Simulation summary

## germanium-I, (001) face, H-passivated thin film, t = 9.9 Å
PBE+D3(BJ) results
ionization potential: 4.72 eV

## α-cristobalite silica (space group P4$_{1}$2$_{1}$2, #92), (100) face, 7.5 Å thick
DFT (PBE) results
ionization potential: 8.16 eV
measured: SiO2 (amorphous): ionisation energy = 9.4 eV

## GeSb$_{2}$Se$_{2}$Te$_{2}$ (space group Cm, #8), 2D sheet, 1L
rVV10 results
remark: doubtful
ionization potential: 5.94 eV

## Pb$_{2}$SSe, 2D sheet
DFT (PBEsol) results
remark: doubtful
ionization potential: 4.31 eV

## Cu$_{2}$ClBr (space group Pmc2$_{1}$, #26), (010) face, 6.6 Å thick
DFT (PBE) results
ionization potential: 4.49 eV

## m-hafnium oxide, (001) face, 5.3 Å thick
DFT (PBE) results
remark: doubtful: the cells may differ in a second way, such as a distortion that only some of them made, so their differences needn't come from the stated change
ionization potential: 7.06 eV

## tetragonal scheelite bismuth vanadate, (001) face, 11.6 Å thick
SCAN results
ionization potential: 7.54 eV

## Ga$_{3}$Sc$_{2}$AlN$_{6}$ (space group P31m, #157), (10$\bar{1}$0) face, 4.9 Å thick
DFT (PBE) results
ionization potential: 4.22 eV

## rutile magnesium fluoride (space group P4$_{2}$/mnm, #136), (001) face, 7.7 Å thick
WC results
ionization potential: 7.80 eV

## t-tellurium, (0001) face, 11.9 Å thick
HSE06 hybrid DFT results
ionization potential: 5.39 eV
measured: Te (P3121): ionisation energy = 4.9 eV (sum of gap and electron affinity)

## wurtzite indium phosphide (space group P6$_{3}$mc, #186), (10$\bar{1}$0) face, 7.2 Å thick
DFT (PBEsol) results
ionization potential: 5.19 eV
measured: InP (phase not stated): ionisation energy = 5.69 eV (photothreshold)

## MgSb2O6 (space group P42/mnm), (100) surface, 7.1 Å film
DFT (PBE) results
ionization potential: 8.15 eV

## ZrSSe (space group P3m1, #156), 2D sheet, 3 monolayers
HSE06@PBE results
remark: doubtful
ionization potential: 6.26 eV

## SnSiO4 (space group P-421m), (100) surface, 8.9 Å film
HSE06@PBE results
ionization potential: 8.79 eV

## MgCdS2 (space group P3m1), (11-20) surface, 8.2 Å film
DFT (PBEsol) results
ionization potential: 6.31 eV

## Cd2ZnTe3 (space group Imm2), (100) surface, 6.7 Å film
r2SCAN meta-GGA results
ionization potential: 5.48 eV

## CdCl2 (space group R-3m), sheet, 1 layer
PBE+D3(BJ) results
ionization potential: 7.99 eV

## Sb2SeTe2, sheet
DFT (PBEsol) results
remark: doubtful
ionization potential: 5.46 eV

## GaAl$_{4}$As$_{5}$ (space group Imm2, #44), (010) face, 10.1 Å thick
DFT (PBEsol) results
ionization potential: 5.24 eV

## Si$_{3}$C$_{2}$Ge (space group C2, #5), (100) face, 15.2 Å thick
DFT (PBE) results
ionization potential: 4.71 eV

## cuprite (cuprous oxide), (111) face, 7.3 Å thick
vdW-DF-cx results
ionization potential: 4.95 eV
measured: ionisation energy = 5.54 eV (cuprite, simple cubic, (111) face, 300 K, photoemission with 6 eV laser light)

## Ge3C (space group P3m1), (11-20) surface, 7.3 Å film
optB88-vdW results
ionization potential: 4.69 eV

## ilmenite NaBiO3 (space group R-3), (11-20) surface, 11.2 Å film
DFT (PBEsol) results
ionization potential: 6.92 eV

## LiNbO3-type lithium tantalate, (11$\bar{2}$0) face, 10.3 Å thick
DFT (PBEsol) results
ionization potential: 6.84 eV